Calculated properties

| compound | space group | system | functional | remark | result | measured |
|---|---|---|---|---|---|---|
| barium monogermanide | Cmcm, #63 | uniaxial strain ∥ [100]: -2% | PET-MAD-S 1.6 (machine-learned potential) | - | energy relative to the unstrained cell 2.859 meV/atom; uniaxial stress, positive in tension -1.298 GPa | - |
| TaInS2Se2 | Pm, #6 | (100)-plane biaxial strain: +1% | GW (G₀W₀@PBE) | - | calculated smallest direct gap 0.883 eV | - |
| gold | - | - | DFT-PBEsol | - | density of states within about 0.2 eV of the Fermi level 0.284 states/eV per atom; mean Fermi velocity 13.36 10⁵ m/s; shear modulus (Hill average) 23.87 GPa; Young's modulus (Hill average) 68.50 GPa; elastic constant C11 192.8 GPa; elastic constant C12 166.1 GPa | shear modulus 28 GPa (fcc, 293 K), Young's modulus 79 GPa, C11 186 GPa (fcc), C12 157 GPa (fcc, single crystal, 298 K) |
| VNb2Hf2C5 | R3m, #160 | - | SCAN | - | density of states within about 0.2 eV of the Fermi level 0.320 states/eV per atom | - |
| ordered In1.5Ga0.5O3 | R3, #146 | strained +3.38% in shear between [0001] and [11-20] | DFT-PBE | - | calculated smallest direct gap 1.245 eV | - |
| ZnO | P42/mnm | +1% biaxial strain in the (001) plane, other dimensions held | DFT-PBE | - | mean distance to the nearest neighbour 1.984 Å; shortest distance from Zn to its first shell of neighbours 1.984 Å; longest distance from Zn to its first shell of neighbours 2.053 Å | - |
| manganese selenide | P63/mmc, #194 | P = 4 GPa | revPBE | not the ground state | calculated band gap 0.00 eV | MnSe (NaCl type, Fm-3m) at ambient pressure: band gap 2.5 eV |
| SnPdAg2 | P3m1, #156 | - | WC | doubtful | density of states within about 0.2 eV of the Fermi level 0.383 states/eV per atom | - |
| CdY | Pm-3m, #221 | using the YZn cell parameters | DFT-PBEsol | - | calculated band gap 0.00 eV | - |
| AlAgSSe | R3m, #160 | (0001)-plane biaxial strain: +1.5% | DFT-PBE | without LO-TO splitting | top optical phonon 496 cm-1 | - |
| Rb2Sn2O5 | P4/mmm | - | DFT-PBE | - | elastic constant C33 93.64 GPa; elastic constant C44 31.04 GPa; Poisson's ratio (Hill average) 0.289; longitudinal speed of sound in a polycrystal 4.730 km/s; transverse speed of sound in a polycrystal 2.575 km/s; elastic Debye temperature 332.8 K | - |
| ordered Ge0.5Si0.5 | Fm-3m, #225 | - | DFT-PBEsol | - | volume 17.4 Å³/atom | - |
| zinc germanium arsenide | R3m, #160 | - | DFT-PBE | - | volume 23.7 Å³/atom | ZnGeAs2 (I-42d): volume 22.40 Å³/atom (diffraction) |
| ScBN2 | P4/mmm, #123 | - | WC | doubtful | density of states within about 0.2 eV of the Fermi level 0.171 states/eV per atom | - |
| germanium nitride | I-43d, #220 | - | DFT-PBEsol | - | lowest optical phonon at the zone centre (negative if imaginary) 141.8 cm⁻¹; mean electronic relative permittivity 5.747 | - |
| YSiGeNbS8 | I-4m2, #119 | - | DFT (LDA) | - | lowest optical phonon at the zone centre (negative if imaginary) -75.36 cm⁻¹ | - |
| rutile germanium dioxide | - | uniaxial strain ∥ [001]: +0.75% | DFT (LDA) | - | energy relative to the unstrained cell 0.690 meV/atom; uniaxial stress, positive in tension 3.226 GPa | - |
| PbCu2PAs | P4mm, #99 | - | DFT-PBE | - | lattice constant a 3.800 Å; lattice constant c 7.420 Å; density 6.823 g/cm³; mean distance to the nearest neighbour 2.542 Å | - |
| ordered PbSe0.5Te0.5 | P4mm, #99 | uniaxial ε_[001] = +1%, ε_⊥ = 0 | HSE06@PBE | - | calculated smallest direct gap 0.817 eV | unstrained PbSe0.5Te0.5 (alloy, Fm-3m): band gap 0.3 eV (300 K, optical gap) |
| Ga6PdCe | P4/mmm, #123 | - | DFT-PBE | - | lattice constant a 4.397 Å; lattice constant c 7.920 Å; density 7.212 g/cm³; mean distance to the nearest neighbour 2.634 Å | a = 4.345, c = 7.917 Å (layered tetragonal, single crystal X-ray diffraction) |
| TiBa3O5 | I4/mcm, #140 | (110)-plane biaxial strain: +1% | DFT-PBE | - | volume 18.5 Å³/atom | - |
| ordered Ga0.2Al0.8Sb | R3m, #160 | - | PET-OMat-S (machine-learned potential) | without LO-TO splitting | top optical phonon 321 cm-1 | - |
| Mn3AlC | Pm-3m | - | DFT (r2SCAN) | - | density 5.458 g/cm³; mean distance to the nearest neighbour 2.143 Å; lattice constant a 3.958 Å; mean distance from the Mn site to its 2 nearest neighbours 1.979 Å | a = 3.869 Å (powder, X-ray diffraction) |
| ZrSr2N2F2 | I4/mmm, #139 | P = 10 GPa | SevenNet-l3i5 (machine-learned potential) | - | volume 15.7 Å³/atom | - |